Computed values

alpha-Mg₃Sb₂ | GW (G0W0@PBE) | theoretical smallest direct gap 1.680 eV
sphalerite ZnSe, under biaxial strain of -2.4% in the (001) plane | GW (G0W0@PBE) | theoretical smallest direct gap 2.401 eV [lab value: unstrained ZnSe (cubic, F-43m): band gap = 2.67 eV (300 K)]
trigonal GaInScN₃ (P3m1, #156) | PW91 | theoretical smallest direct gap 1.824 eV
tetragonal AlIn₂N₃ (I4̄m2, #119), uniaxial strain ∥ [001]: +2.4% | HSE06@PBE | theoretical smallest direct gap 1.429 eV
tetragonal AlIn₂P₃ (I4̄m2, #119) | GGA-PBEsol | theoretical smallest direct gap 1.267 eV
trigonal Al₂InSb₃ (P3m1, #156) | HSE | theoretical smallest direct gap 1.490 eV
rock-salt LiCl, under biaxial strain of +3% in the (110) plane | GGA-PBEsol | theoretical smallest direct gap 5.977 eV [lab value: unstrained LiCl (rock salt, Fm-3m): band gap = 9.4 eV (mostly low-temperature values)]
tetragonal HgCdTe₂ (P4̄m2, #115) | HSE | theoretical smallest direct gap 0.571 eV
wurtzite LiI | GW (G0W0@PBE) | theoretical smallest direct gap 6.289 eV [lab value: LiI (P63mc): optical gap = 6.12 eV (film, exciton spectrum)]
moissanite-6H (SiC), +2.4% (112̄0) biaxial strain, out-of-plane dimension fixed | HSE06@PBE | theoretical smallest direct gap 4.061 eV [lab value: unstrained SiC (3C, F-43m): smallest direct gap = 6.0 eV (298 K)]
zinc-blende CdTe (F-43m), -0.5% biaxial strain in the (110) plane | r2SCAN+D4 | theoretical smallest direct gap 1.193 eV [lab value: unstrained CdTe (zinc blende, F-43m): band gap = 1.47 eV (298 K)]
anatase TiO₂, under biaxial strain of -1% in the (001) plane | GW (G0W0@PBE) | theoretical smallest direct gap 4.048 eV [lab value: unstrained TiO2 (anatase, I41/amd): smallest direct gap = 3.5 eV]
trigonal ZnMgO₂ (P3m1, #156) | HSE06@PBE | theoretical smallest direct gap 3.584 eV [lab value: ZnMgO2 (alloy, P63mc): band gap = 4.5 eV (film)]
rhombohedral YTlS₂ (R3̄m, #166), lattice parameters set to TlBiS₂ values | GGA-PBEsol | theoretical smallest direct gap 2.008 eV
CaF2 (Fm-3m), +4.5% biaxial strain in the (001) plane | GGA-PBEsol | theoretical smallest direct gap 6.704 eV [lab value: unstrained CaF2 (Fm-3m): smallest direct gap = 12.1 eV (far-UV reflectance)]
tetragonal Zn₃STe₂ (I4̄m2, #119) | r²SCAN | theoretical smallest direct gap 1.616 eV